Calculated properties

Within DFT (LDA), GaCuAsBr [I2₁2₁2₁, no. 24] is found to have a theoretical E_gap of 0.00 eV.

RuCo3NiSi10 [Cm] was studied in DFT (LDA), where its DOS within ~0.4 eV of EF equals 0.355 states/eV per atom.

Within r2SCAN+rVV10, MoWS₂Se₂ [P3m1, no. 156] (ε_biax = +2% in the (0001) plane) (remark: doubtful: the gap is so narrow that the bands may be crossed or inverted) is found to have a theoretical E_gap of 0.10 eV. Experiment gives MoWS2Se2 (alloy, P63/mmc) an optical gap of 1.74 eV (nanostructure, UV-Vis absorbance).

Within DFT (PBEsol), Ta₂ZrC₃ [C2/m, no. 12] is found to have a unit cell dimension a of 16.59 Å, a b of 3.190 Å, a lattice parameter c of 5.524 Å, a calculated density of 11.78 g/cc and a mean NN distance of 2.238 Å.

hexagonal praseodymium sesquioxide was studied in DFT (PBE), where its DOS within ~0.2 eV of EF equals 1.852 states/eV per atom, its spin polarisation in the vicinity of the Fermi level equals 100 % and its largest on-site spin moment equals 1.847 μB.

cubic gallium(III) arsenide (ε_biax = -2% in the (001) plane) was studied in bond-order (force field) (remark: without LO-TO splitting), where its highest Γ-point phonon frequency equals 314 cm^-1. Experimentally, unstrained GaAs (F-43m) has a highest zone-centre phonon of 268.2 cm⁻¹ (far-infrared ellipsometry).

Within CHGNet 0.3.0 (machine-learned potential), a free-standing 2D crystal of SnBa₃O₄ (uniaxial Δa/a0 = +1%, with a the shortest lattice vector) (remark: doubtful: it relaxed to a cell whose proportions differ from the given one's by over 8%) is found to have a strain energy of 0.401 meV/atom and a uniaxial stress as force per unit width (positive for tension) of 0.262 N/m.

rubidium auride [Pm3̄m, no. 221] (ε_biax = +1.5% in the (001) plane) was studied in DFT (PBE), where its calculated density equals 6.224 g/cc, its mean NN distance equals 3.658 Å, its shortest Au nearest-neighbour distance equals 3.658 Å, its first-shell Au bond distance (max.) equals 3.658 Å and its ε⊥ (normal to the (001) plane) equals -0.960 %. Measurements on unstrained RbAu (CsCl type, Pm-3m) find a density of 6.78 g/cm³.

cubic BZO [Pm3̄m, no. 221] was studied in MACE-MPA-0 (machine-learned potential), where its softest optical mode frequency at q = 0 (negative if unstable) equals 93.28 cm^-1.

Within EAM (force field), Ni₈PtCoFe₂ [Amm2, no. 38] is found to have a modulus of rigidity (Hill average) of 70.30 GPa and an aggregate Young's modulus Y (VRH) of 186.5 GPa.

Within DFT (PBE), Al₂Cu₂Co [R3m, no. 160] (ε_biax = -1% in the (0001) plane) is found to have a DOS within ~0.2 eV of EF of 0.666 states/eV per atom, a spin polarisation in the vicinity of the Fermi level of -39.82 %, a largest on-site spin moment of 1.020 μB, a strain energy of 2.034 meV/atom and an average in-plane stress (tensile positive) of -2.352 GPa.

NiMgO₂ [P3m1, no. 156] was studied in DFT (PBE), where its largest on-site spin moment equals 1.581 μB.

Within PBE+U, In₄MnBaO₈ [Imm2, no. 44] is found to have a net magnetic moment μ of 0.36 μB/atom.

Within DFT (LDA), SnSi₃ [P4̄m2, no. 115] is found to have an average volume per atom of 22.9 Å^3/atom.

scandia [R3̄c, no. 167] was studied in DFT (PBEsol) (remark: without LO-TO splitting), where its highest Γ-point phonon frequency equals 638 cm^-1. Experimentally, Sc2O3 (Ia-3) has a highest zone-centre phonon of 669 cm⁻¹ (powder, Raman).

Al6N5P [P3m1] (on the lattice of Ga6N5P) was studied in DFT (LDA), where its DOS within ~0.4 eV of EF equals 0.061 states/eV per atom.